Calculated properties

According to DFT-r2SCAN, 3R beta-CuCNS (R3m) has a lattice constant a of 3.786 Å, a lattice constant c of 16.38 Å, a density of 2.980 g/cm³ and a mean distance to the nearest neighbour of 1.469 Å. Experiment gives it a = 3.856, c = 16.453 Å (β, 3R, single crystal, X-ray diffraction). Experiment gives CuCNS (phase not stated) a density of 2.8 g/cm³.
According to DFT-PBEsol, germanium disulfide (Fdd2) (uniaxial strain ∥ [010]: +0.8%) has a lattice constant a of 10.99 Å, a lattice constant b of 22.73 Å, a lattice constant c of 7.971 Å, a density of 2.737 g/cm³, a mean distance to the nearest neighbour of 2.230 Å and a shortest distance from S to its first shell of neighbours of 2.228 Å. Measurements on GeS2 (Fdd2) find a = 11.66, b = 22.34, c = 6.86 Å (diffraction, on the paper's own axes). Measurements on unstrained GeS2 (orthorhombic, Fdd2) find a density of 2.94 g/cm³ (single crystal).